1. tetragonal CoFeNi2 in P4mm: EAM (force field) volume per atom 11 Å^3/atom
2. γ-TiCu: SevenNet-0 (machine-learned potential) volume per atom 14 Å^3/atom; vs experimental value: volume 14.22 Å³/atom (diffraction)
3. trigonal vanadium disulfide in P-3m1: r2SCAN+rVV10 density of states within about 0.2 eV of the Fermi energy 0.680 states/eV per atom, ⟨vF⟩ 3.410 10⁵ m/s
4. HfGeO4 in P-421m: PBE low-frequency dielectric constant 25
5. open-framework Si (Si24) in Cmcm: PBE polycrystalline longitudinal sound velocity 8.148 km s⁻¹, polycrystalline transverse sound velocity 4.729 km s⁻¹, Debye temperature from elastic wave velocities 556.9 K; vs experimental value: Si (Fd-3m): longitudinal speed of sound 8.43 km/s (approximate, anisotropic), transverse speed of sound 5420 m/s (average value); Si (cubic, Fd-3m): Debye temperature 645 K (single crystal)
6. hexagonal YHgCr3O8 in P63mc: PBE+U magnetization M 0.5 μB per atom
7. alpha-tin monoxide, -1.5% (001) biaxial strain: PBE+D3(BJ) ε⊥ (normal to the (001) plane) 0.849 %
8. B4As3Sb in Cm, -3% biaxial strain in the (001) plane, other dimensions held: GFN1-xTB (tight binding) strain energy per atom 31.53 meV atom⁻¹, avg. in-plane stress (+ = tension) -13.15 GPa
9. rhombohedral AgSbSn2O6 in R3: CHGNet 0.3.0 (machine-learned potential) Voigt–Reuss–Hill shear modulus 24.87 GPa, Hill-averaged Young's modulus 67.29 GPa, elastic tensor component C11 122.5 GPa, elastic tensor component C12 67.83 GPa, elastic tensor component C13 52.73 GPa, elastic tensor component C33 101.9 GPa
10. zincblende zinc sulfide in F-43m: PET-OMat-S (machine-learned potential) Voigt–Reuss–Hill shear modulus 33.52 GPa, Hill-averaged Young's modulus 86.64 GPa, elastic tensor component C11 96.96 GPa, elastic tensor component C12 55.72 GPa, elastic tensor component C44 46.44 GPa, Poisson's ratio (Voigt–Reuss–Hill average) 0.292; vs experimental value: shear modulus 33 GPa (cubic, polycrystal, 293 K), Young's modulus 73.8 GPa (multispectral grade, hot isostatically pressed), C11 104.6 GPa (single crystal, 300 K), C12 65.3 GPa (single crystal, 300 K), C44 46.2 GPa (cubic ZnS structure), Poisson's ratio 0.29 (sphalerite, CVD material)
11. monoclinic palladium(II) chloride in C2/m: vdW-DF2 (remark: doubtful: it relaxed to a cell whose proportions differ from the given one's by over 8%; without LO-TO splitting) highest-frequency Γ mode without LO–TO splitting 283 1/cm
12. cubic Cs4ZnCl6 in Im-3m: PBEsol lattice parameter a 9.587 Å, crystal density 3.052 g/cm³, average nearest-neighbor distance ⟨dNN⟩ 2.826 Å, shortest bond length from Cs to its first coordination sphere 3.391 Å, maximum distance from Cs to its first-shell neighbors 3.391 Å
13. MgGeSn2N4 in C2, +3% shear strain between [001] and [010]: PBE+D3 electron effective mass m* 0.49 m₀
14. tetragonal ReGa3 in P42/mnm: PBEsol volume per atom 18 Å^3/atom
15. orthorhombic Fe7Pt in Cmmm: EAM (force field) lowest zone-center optical phonon frequency (negative if imaginary) 105.8 1/cm
16. orthorhombic MgSiAs2O8 in Amm2: MACE-MPA-0+D3(BJ) (machine-learned potential) volume per atom 12 Å^3/atom
17. trigonal zirconium diselenide in P-3m1, +1% strain applied along the [1-100] axis: PBE+D3(BJ) lattice parameter a 3.760 Å, unit cell dimension c 6.008 Å, crystal density 5.660 g/cm³, average nearest-neighbor distance ⟨dNN⟩ 2.682 Å, shortest bond length from Se to its first coordination sphere 2.682 Å, maximum distance from Se to its first-shell neighbors 2.690 Å; vs experimental value: unstrained ZrSe2 (CdI2 type, P-3m1): a = 3.79, c = 6.18 Å; unstrained ZrSe2 (hexagonal, P-3m1): density 5.48 g/cm³
18. monoclinic Na3Bi2 in C2/c, +1.2% strain applied along the [100] axis: LDA (remark: doubtful) density of states within about 0.2 eV of the Fermi energy 0.280 states/eV per atom
19. cubic Y3TiN4 in Pm-3m: PBEsol (remark: doubtful: it includes the strain energy of another functional's geometry) ΔHf -2.0 eV per atom
20. tetragonal Sc2BiO4I in P4/mmm: GW (G₀W₀@PBEsol) calculated smallest direct gap 3.842 eV
21. orthorhombic ordered Ge0.375Si0.625 in Cmm2, +0.8% strain applied along the [010] axis: MACE-MPA-0 (machine-learned potential) volume per atom 21 Å^3/atom
22. chalcopyrite zinc silicon arsenide: PBE calculated smallest direct gap 0.874 eV; vs experimental value: smallest direct gap 2.13 eV (chalcopyrite, 300 K, A transition, pseudodirect material)
23. tetragonal SrPbZr2O6 in I4mm: PBE (remark: doubtful) hole conductivity effective mass (directional harmonic mean) 1.642 m₀
24. ZrHfSe4 in P4/mmm: SevenNet-0 (machine-learned potential) volume per atom 24 Å^3/atom
25. rhombohedral MgZnGe2O6 in R3, +1.5% (0001) biaxial strain: SevenNet-0 (machine-learned potential) volume per atom 10 Å^3/atom
26. MnCoPtPd in Pmmm: MACE-MPA-0 (machine-learned potential) volume per atom 14 Å^3/atom
27. tetragonal Cu2GaBS4 in I-4: PBEsol electron effective mass m* 0.27 m₀
28. rhombohedral La3LuO6 in R-3: WC electron effective mass m* 0.55 m₀
29. trigonal Zr4Al2CN in P-3m1: rev-vdW-DF2 density of states within about 0.2 eV of the Fermi energy 0.400 states/eV per atom
30. ZnGeN2 in P-6m2: LDA (VWN) (remark: doubtful) density of states within about 0.2 eV of the Fermi energy 0.328 states/eV per atom
31. Tl3NSe3 in R3m: r2SCAN ΔHf 0.1 eV per atom
32. Li2TaPO6 in R-3: PET-OMat-S (machine-learned potential) volume per atom 9 Å^3/atom